Simulation summary

When cubic Ag2O (space group Pn-3m) is calculated with DFT-PBE (remark: without LO-TO splitting), the highest zone-center phonon is 515 cm⁻¹. When Ag2O (Pn-3m) is measured, the highest zone-centre phonon is 540 cm⁻¹ (powder, 300 K, far-infrared absorption).

We ran DFT-r2SCAN on B2 AlNi (space group Pm$\bar{3}$m, No. 221) (remark: without LO-TO splitting) and found that its highest zone-center phonon is 311 cm⁻¹.

We ran DFT-PBEsol on antifluorite Li2S (space group Fm-3m) (-1% biaxial strain in the (001) plane) (remark: without LO-TO splitting) and found that its highest zone-center phonon is 397 cm⁻¹. As measured, unstrained Li2S (Fm-3m) has a highest zone-centre phonon of 373 cm⁻¹ (powder, Raman spectroscopy).

When Co$_{3}$IrGeSi$_{3}$ (space group R3, No. 146) is calculated with DFT-PBEsol (remark: without LO-TO splitting), the highest zone-center phonon is 409 cm⁻¹.

When YIr2Si2 (space group I4/mmm) (at 9 GPa) is calculated with DFT (LDA) (remark: without LO-TO splitting), the highest zone-center phonon is 551 cm⁻¹.

When SnSiO$_{4}$ (space group P2, No. 3) is calculated with rigid-ion Morse (force field) (remark: without LO-TO splitting), the highest zone-center phonon is 1005 cm⁻¹.

We ran DFT-PBEsol on Li3GaN2 (space group I41/amd) (remark: without LO-TO splitting) and found that its highest zone-center phonon is 931 cm⁻¹.

We ran DFT (LDA) on magnesium beryllium nitride (MgBe$_{2}$N$_{2}$) (space group P$\bar{3}$m1, No. 164) (remark: without LO-TO splitting) and found that its highest zone-center phonon is 811 cm⁻¹.

When intermetallic MnCo$_{4}$Ni$_{3}$ (space group P$\bar{4}$m2, No. 115) is calculated with SevenNet-l3i5 (machine-learned potential) (remark: without LO-TO splitting), the highest zone-center phonon is 281 cm⁻¹.

When Al$_{3}$P$_{2}$As (space group P3m1, No. 156) (+1.5% uniaxial strain along [0001]) is calculated with GFN1-xTB (tight binding) (remark: without LO-TO splitting), the highest zone-center phonon is 401 cm⁻¹.

We ran DFT (LDA) on SiGe (space group P63mc) (-4.5% biaxial strain in the (0001) plane, other dimensions held) (remark: doubtful: differences from other cells or methods may come from unequal k-meshes, smearings or other settings; without LO-TO splitting) and found that its highest zone-center phonon is 546 cm⁻¹. As measured, Si0.5Ge0.5 (diamond-type random alloy, Fd-3m) has a highest zone-centre phonon of 490 cm⁻¹ (film, 300 K, Raman scattering).

When GeSiO4 (space group Cmmm) is calculated with DFT-r2SCAN (remark: without LO-TO splitting), the highest zone-center phonon is 906 cm⁻¹.

We ran PBE+D3(BJ) on indium nitride (InN) (at 3 GPa) (remark: without LO-TO splitting) and found that its highest zone-center phonon is 572 cm⁻¹. As measured, InN (F-43m) has a highest zone-centre phonon of 457 cm⁻¹ (film, Raman scattering).

We ran DFT (LDA) on Ni2PAs (space group P-6m2) (+3% biaxial strain in the (0001) plane, other dimensions held) (remark: without LO-TO splitting) and found that its highest zone-center phonon is 313 cm⁻¹.

When Pb4CdSe3Te2 (space group Cm) is calculated with GFN1-xTB (tight binding) (remark: without LO-TO splitting), the highest zone-center phonon is 182 cm⁻¹.

We ran DFT-PBE on Hg6S3Te2Se (space group P31m) (remark: without LO-TO splitting) and found that its highest zone-center phonon is 228 cm⁻¹.

We ran DFT-PBE on t-HfO$_{2}$ (at 4 GPa) (remark: without LO-TO splitting) and found that its highest zone-center phonon is 671 cm⁻¹. When HfO2 (P21/c) at ambient pressure is measured, the highest zone-centre phonon is 773 cm⁻¹ (Raman scattering).

We ran DFT-PBEsol on CsCl-type CoSi (space group Pm$\bar{3}$m, No. 221) (remark: without LO-TO splitting) and found that its highest zone-center phonon is 284 cm⁻¹. Experimentally, CoSi (P213) has a highest zone-centre phonon of 420 cm⁻¹ (single crystal, infrared reflectivity).

We ran DFT-r2SCAN on mercury zinc selenide (HgZnSe$_{2}$) (space group P6$_{3}$mc, No. 186) (remark: without LO-TO splitting) and found that its highest zone-center phonon is 229 cm⁻¹.

We ran DFT-r2SCAN on vanadium nitride (V$_{2}$N) (space group P$\bar{3}$m1, No. 164) (on the lattice of Ta2N) (remark: without LO-TO splitting) and found that its highest zone-center phonon is 461 cm⁻¹.

We ran PET-OMat-S (machine-learned potential) on aluminum vanadium oxide (AlVO$_{3}$) (space group Pm$\bar{3}$m, No. 221) (remark: without LO-TO splitting) and found that its highest zone-center phonon is 843 cm⁻¹.

We ran DFT (LDA) on alpha-Zr (space group P63/mmc) (remark: without LO-TO splitting) and found that its highest zone-center phonon is 170 cm⁻¹.

When CdZn4S5 (space group R3m) is calculated with Stillinger-Weber (force field) (remark: without LO-TO splitting), the highest zone-center phonon is 463 cm⁻¹.

We ran DFT-PBE on AlInPAs (space group P3m1, No. 156) (+3% uniaxial strain along [11-20]) (remark: without LO-TO splitting) and found that its highest zone-center phonon is 361 cm⁻¹.